Computed values

At the rev-vdW-DF2 level, the neutral selenium self-interstitial (Se$_{i}$) in Mg$_{2}$Pb$_{2}$Se$_{3}$Te in #1 (32-atom cell, from the pure elements) (remark: doubtful: it includes the strain energy of another functional's geometry) shows a ΔE$_{f}$ of 0.47 eV.
According to DFT (PBEsol), KLaTi$_{2}$O$_{6}$ in #44 has a calculated width of the largest electronic gap close to E$_{F}$ of 2.009 eV and a calculated energy separation between the highest filled and lowest empty states of 2.009 eV.
According to r2SCAN meta-GGA, a (11$\bar{2}$0)-oriented surface of ordered In$_{0.5}$Ga$_{0.5}$P in #156 (4.0 Å film) has a surface energy per unit area of 0.56 J/m².
Experiment gives MgMoO4 (C2/m) a formation enthalpy of -341.2 kcal/mol (298 K, EMF). At the DFT-LDA level, magnesium molybdate in #125 (remark: doubtful: it includes the strain energy of another functional's geometry) shows a formation energy of -2.56 eV/atom.
According to r2SCAN meta-GGA, InGa$_{6}$PN$_{3}$Sb$_{3}$ in #8 (remark: doubtful: the cell and its end members may not have kept one structure) has a mixing energy relative to InGa$_{6}$P$_{4}$Sb$_{3}$ and InGa$_{6}$N$_{4}$Sb$_{3}$ in the Cm structure of 67.95 meV atom⁻¹.
According to BEEF-vdW, a (0001)-oriented surface of Fe$_{6}$Co in #166 (17.0 Å film) has a work function φ of 4.24 eV.
At the DFT (PBEsol) level, a neutral cobalt-on-magnesium antisite (Co$_{Mg}$) in MgTi$_{2}$Ir$_{2}$Co$_{2}$Al in #115 (32-atom cell) shows a density of states N(E) averaged over approximately E$_{F}$ ± 0.4 eV of 0.556 states/eV per atom, a spin polarization near the Fermi level of 12.07 %, a M$_{tot}$ per cell of 6.943 μB and a maximum local spin moment of 1.706 μB.
According to PET-OMat-S (machine-learned potential), a neutral zirconium vacancy (V$_{Zr}$) (site 1 of 3) in HfZr$_{5}$C$_{5}$ in #2 (33-atom cell, from the pure elements) has a ΔE$_{f}$ of 4.99 eV.
According to HSE06 hybrid DFT, VAs4 in C2/c has a density of states N(E) averaged over approximately E$_{F}$ ± 0.4 eV of 0.388 states/eV per atom.
According to r²SCAN+rVV10, SrPb$_{2}$O$_{2}$Cl$_{2}$ in #12 has a volume per atom of 23.8 Å³ per atom.
Experiment gives CuAlS2 (I-42d) a band gap of 3.5 eV (optical absorption and thermoreflectance). At the HSE06 hybrid DFT level, chalcopyrite CuAlS2 in I-42d shows a calculated width of the largest electronic gap close to E$_{F}$ of 3.160 eV and a calculated energy separation between the highest filled and lowest empty states of 3.160 eV.
According to PET-MAD-S 1.6 (machine-learned potential), a (1 1 1)-oriented surface of α′-Ag$_{3}$In (4.8 Å film) has a surface energy per unit area of 0.71 J/m².